Simulation summary

rock-salt ScSb by PBEsol (remark: doubtful: it includes the strain energy of another functional's geometry) → formation energy from the elements -0.98 eV per atom [measured: formation enthalpy -224 kJ/mol (298 K, direct synthesis calorimetry)]
eta-MgZn2 (P63/mmc) by SevenNet-0 (machine-learned potential) → formation energy from the elements -0.13 eV per atom [measured: formation enthalpy -32.7 kJ/mol (MgZn2 type (C14), 298 K)]
mercury antimonide (HgSb₄) (P2₁/c) by SCAN (remark: doubtful: it includes the strain energy of another functional's geometry) → formation energy from the elements 0.09 eV per atom
4H-ZnSe (P63mc) by PBEsol → formation energy from the elements -0.66 eV per atom [measured: ZnSe (F-43m): formation enthalpy -163 kJ/mol (298 K)]